ordered Rb<sub>2</sub>Na<sub>0.5</sub>Li<sub>0.5</sub>BP<sub>2</sub> [Cm, No. 8] | PBEsol | formation energy: -0.37 eV/atom
V<sub>6</sub>Cr<sub>2</sub>Mo<sub>3</sub>In [Immm, No. 71], external pressure of 12 GPa | r2SCAN | atomic volume: 13.3 A^3/atom
CuAl2-type iron distannide, biaxially strained by -2.4% in the (001) plane | SCAN+rVV10 | average DOS within approximately ±0.2 eV of the Fermi level: 0.454 states/eV per atom | DOS spin polarization near E<sub>F</sub>: -13.14 % | maximum site-projected spin moment: 2.120 μ_B [measured: unstrained FeSn2 (C16 (CuAl2 type), I4/mcm): ordered moment 1.64 μB (for Fe, 5 K)]
As4Te3 [R-3m], +0.8% biaxial strain in the (0001) plane | OFR2 | average DOS within approximately ±0.2 eV of the Fermi level: 0.072 states/eV per atom
ordered ZnS<sub>0.5</sub>Se<sub>0.25</sub>Te<sub>0.25</sub> [P3m1, No. 156] | r2SCAN | atomic volume: 22.5 A^3/atom
Tl<sub>2</sub>AsBi [I-42d, No. 122], (110) in-plane biaxial strain of +2.4%, no out-of-plane cell relaxation | r2SCAN | mean distance to the closest neighbouring atom: 2.835 Å | shortest Bi nearest-neighbour distance: 3.008 Å | d<sub>max</sub> from Bi to its first coordination shell: 3.031 Å
K2ZrTaO6 [Fm-3m], +2.25% biaxial strain in the (001) plane | LDA | average DOS within approximately ±0.2 eV of the Fermi level: 0.523 states/eV per atom | strain energy: 17.28 meV atom⁻¹ | average in-plane stress (tensile positive): 8.760 GPa
aluminum diboride [P6/mmm, No. 191], uniaxial strain ε = +1% along [1-100] | r²SCAN+D3(BJ)-ATM | average DOS within approximately ±0.2 eV of the Fermi level: 0.115 states/eV per atom | strain energy: 1.591 meV atom⁻¹ | uniaxial tensile stress (negative in compression): 5.968 GPa
carbon ditelluride [P4<sub>2</sub>/mnm, No. 136], external pressure of 1.5 GPa | HSE06+D3 | atomic volume: 32.3 A^3/atom
Y<sub>2</sub>Pd<sub>3</sub>ZnSi<sub>4</sub> [P-4m2, No. 115], biaxially strained by -2% in the (001) plane | r2SCAN | a: 4.006 Å | lattice constant c: 10.53 Å | mass per unit volume: 6.628 g/cm3 | mean distance to the closest neighbouring atom: 2.554 Å | shortest Y nearest-neighbour distance: 3.039 Å | d<sub>max</sub> from Y to its first coordination shell: 3.347 Å
L12 PtNi3 [Pm-3m], +3% uniaxial strain along [110] | PBEsol | net magnetic moment μ: 0.63 μ_B/atom [measured: unstrained PtNi3 (Cu3Au type, Pm-3m): saturation moment per atom 0.415 μB (0 K, ordered state)]
Rh<sub>3</sub>Zn [Imm2, No. 44] | PBEsol | average DOS within approximately ±0.2 eV of the Fermi level: 0.692 states/eV per atom | ⟨v<sub>F</sub>⟩: 4.191 10⁵ m/s
LaFeS<sub>3</sub> [Pnma, No. 62] | r2SCAN | average DOS within approximately ±0.4 eV of the Fermi level: 0.444 states/eV per atom | DOS spin polarization near E<sub>F</sub>: -26.88 % | maximum site-projected spin moment: 2.876 μ_B
CsNaInBi [R3m, No. 160] | HSE06 | average electron effective mass: 0.33 m0
AgCu [P4/mmm, No. 123], uniaxial strain ∥ [100]: +2%, transverse dimensions constant | r2SCAN | mean distance to the closest neighbouring atom: 2.714 Å | shortest Cu nearest-neighbour distance: 2.714 Å | d<sub>max</sub> from Cu to its first coordination shell: 2.866 Å
AgNiAl2 [Pmma] | r2SCAN | average DOS within approximately ±0.2 eV of the Fermi level: 0.298 states/eV per atom
Ir<sub>3</sub>Pd<sub>5</sub> [C2/c, No. 15] | PET-MAD-S 1.6 (machine-learned potential) | atomic volume: 14.6 A^3/atom
Sn<sub>2</sub>HgS<sub>3</sub> [I4/mmm, No. 139] | LDA | calculated E<sub>g</sub>: 0.00 eV
HfZrSiO6 [P3m1] | HSEsol | calculated E<sub>g</sub>: 3.80 eV
YFe<sub>3</sub>Ni<sub>2</sub> [P6/mmm, No. 191] | PET-OMat-S (machine-learned potential) | atomic volume: 14.2 A^3/atom
hafnium silicate [Cmmm, No. 65], biaxially strained by -2.4% in the (010) plane | r2SCAN | average electron effective mass: 0.61 m0
Sc<sub>2</sub>AgLi [Cmcm, No. 63] | OFR2 (remark: doubtful: it includes the strain energy of another functional's geometry) | formation energy: -0.06 eV/atom
Ca<sub>5</sub>MnSe<sub>6</sub> [C2/m, No. 12] | HSE06 | maximum site-projected spin moment: 4.561 μ_B
orthorhombic MgSiN2 [Pna21], at 6 GPa | HSE06 | absorption edge at α = 10 μm⁻¹: 6.957 eV | optical reflectance for 589 nm light: 10.37 % | 589 nm refractive index: 1.950 | extinction coefficient at 589 nm: 0.000 | 193 nm refractive index: 2.443 | extinction coefficient at 193 nm: 0.010
POCl<sub>3</sub> [Pmn2<sub>1</sub>, No. 31], external pressure of 3 GPa | G0W0+BSE | E<sub>b</sub> (lowest direct exciton): 2.226 eV | lowest bright exciton energy: 7.273 eV | absorption edge at α = 10 μm⁻¹: 7.160 eV | optical reflectance for 589 nm light: 6.515 % | 589 nm refractive index: 1.685
FeCo<sub>3</sub>Al<sub>2</sub> [P4/mmm, No. 123], uniaxial strain ε = -0.5% along [001] | PBEsol | atomic volume: 11.2 A^3/atom
Pd<sub>5</sub>ZnAl<sub>2</sub> [Cmmm, No. 65] | r2SCAN | atomic volume: 14.3 A^3/atom
PbSnS<sub>2</sub> [Amm2, No. 38] | LDA | calculated E<sub>g</sub>: 0.37 eV [measured: PbSnS2 (Pnma): optical gap 1.05 eV]
cubic Ba<sub>2</sub>BiTaO<sub>6</sub> [Fm-3m, No. 225] | r2SCAN | atomic volume: 16.0 A^3/atom
CuAg<sub>6</sub>Sb<sub>2</sub> [P-62m, No. 189] | r2SCAN (remark: doubtful: the k-mesh, or the interpolation on it, may be too coarse) | average DOS within approximately ±0.2 eV of the Fermi level: 0.309 states/eV per atom
W2Rh2CoAl5 [P1], Cm order | PET-OMat-S (machine-learned potential) | total-energy difference E − E(ordered C2/m): 4.523 meV atom⁻¹
CuAu-ordered copper indium sulfide, uniaxial strain ε = -1% along [110] | HSE06 | calculated E<sub>g</sub>^dir: 1.242 eV | median energy of optical transitions: 6.467 eV | strain energy: 0.383 meV atom⁻¹ | uniaxial tensile stress (negative in compression): -0.443 GPa [measured: unstrained CuInS2 (I-42d): band gap 1.56 eV (powder, optical transmission)]